First-principles data

With TM, we obtain for the (110) facet of Pt-Zn-In compound PtZnIn (F-43m) (6.5 Å thick) (remark: doubtful: it includes the strain energy of another functional's geometry) a surface energy per unit area of 1.2 J/m2.
With B1WC, we obtain for Ni substituting for Si (site 1 of 3) in open-framework Si (Si24) (Cmcm) (1 in 36) (remark: doubtful) a theoretical max. energy gap near E_F of 0.561 eV and a theoretical gap between the highest occupied and lowest unoccupied levels of 0.561 eV. When undoped Si (Cmcm) is measured, the band gap is 1.29 eV (powder, optical absorption edge).
Calculations on the (100) facet of BiCaS2Cl (C2/m) (6.6 Å thick) with r²SCAN yield a mean distance to the closest neighbouring atom of 2.586 Å, a film thickness t from the outermost nuclear positions of 5.590 Å and a separation of the closest pair of atoms of 2.428 Å.
Calculations on a Ga substitutional on Al in V-Al compound V7Al (R-3m) (site fraction 1/4) with GGA-PBEsol yield a substitution energy of -0.2 eV.
Calculations on SnZnCSe (I212121) with PET-OMat-S (machine-learned potential) yield a K_0 of 72 GPa.
Calculations on a neutral O interstitial defect in Sc-Nb-Co compound ScNbCo4 (F-43m) (24 atoms per supercell, pure elements as reference) with vdW-DF-cx (remark: doubtful: it includes the strain energy of another functional's geometry) yield an E_f of -2.0 eV.
Calculations on Sc6GeS5 (C2/m) with r²SCAN yield an average DOS within approximately ±0.4 eV of the Fermi level of 0.441 states/eV per atom.
Calculations on a neutral In-on-Sc antisite (site 2 of 2) in Sc2In3GaN6 (Pm) (24-atom cell) with B3LYP yield a theoretical max. energy gap near E_F of 1.814 eV and a theoretical gap between the highest occupied and lowest unoccupied levels of 1.814 eV.
With PET-OMat-S (machine-learned potential), we obtain for a Se substitutional on Sb (next to 1 In and 5 Sn) in indium tin antimonide InSn2Sb3 (I4/mmm) (site fraction 1/15) a substitution energy of -0.8 eV.
With HSE, we obtain for Fe substituting for Ge in Ga2GeO5 (Pnnm) (1 in 4) a theoretical max. energy gap near E_F of 1.858 eV, a theoretical gap between the highest occupied and lowest unoccupied levels of 1.792 eV, a net spin magnetisation per cell of 4 μ_B and a largest single-site spin moment (m_max) of 3.469 μ_B.
Calculations on the Sr-Ca-Zn compound SrCa2Zn9 (R-3m) with HSE yield a volume per atom of 20 Å³ per atom.
Calculations on the (010) facet of sodium cadmium germanide Na6CdGe2 (C2/m) (7.8 Å thick) with r²SCAN yield a work function Φ of 3.1 eV.
With r²SCAN, we obtain for Pb4S3Se (Cmmm) a lattice constant a of 8.522 Å, a b-axis lattice constant of 24.11 Å and a cell length c of 4.260 Å.
With MS-PBEl, we obtain for the Ba-Mg compound Ba3Mg2 (P4/mmm) (remark: doubtful: it includes the strain energy of another functional's geometry) a heat of formation of 0.0 eV/atom.
Calculations on the iron aluminum silicide Fe2AlSi (P4/mmm) with MACE-MPA-0 (machine-learned potential) yield a heat of formation of -0.5 eV/atom.
With MACE-MPA-0 (machine-learned potential), we obtain for HoOH (F-43m) a Voigt–Reuss–Hill shear modulus of 71.94 GPa, a VRH Young's modulus of 184.1 GPa, a stiffness matrix element C11 of 235.0 GPa, a stiffness matrix element C12 of 90.95 GPa, a stiffness matrix element C44 of 71.87 GPa and a VRH Poisson's ratio of 0.279.
With r²SCAN, we obtain for a Ru substitutional on Ir in Ba-Ir-In compound BaIr2In9 (P6/mmm) (site fraction 1/4) an average DOS within approximately ±0.4 eV of the Fermi level of 0.213 states/eV per atom.
Calculations on Nb5V (C2/m) with r2SCAN-L yield an average DOS within approximately ±0.2 eV of the Fermi level of 1.582 states/eV per atom.
With HISS, we obtain for L12 Ir3Ti a theoretical energy gap of 0.0 eV.
Calculations on Mg substituting for Zn in ZnTiF6 (R-3) (1 in 4) with r²SCAN yield a cell length c of 13.47 Å and a mean dopant–neighbour distance over the 6 closest atoms of 1.985 Å.
Calculations on CuAuAgIn2Sn (Pmm2) with PET-OMAD-S (machine-learned potential) yield an alloy formation enthalpy from the P-4m2 parent compounds Au2AgIn2Sn and Cu2AgIn2Sn of 4.014 meV/atom.
With r²SCAN, we obtain for the (100) facet of Ta-Co-Ga compound TaCo4Ga3 (I4/mmm) (10.2 Å thick) a surface energy per unit area of 2.0 J/m2.
With HISS, we obtain for the barium iridium sulfide BaIrS2 (Cmcm) an average DOS within approximately ±0.4 eV of the Fermi level of 0.326 states/eV per atom.
Calculations on a neutral vacancy on the P sublattice (site 2 of 4) in Al4GaP4Sb (Cm) (30 atoms per supercell, pure elements as reference) with PBEsol+D3 (remark: doubtful: it includes the strain energy of another functional's geometry) yield an E_f of 3.5 eV.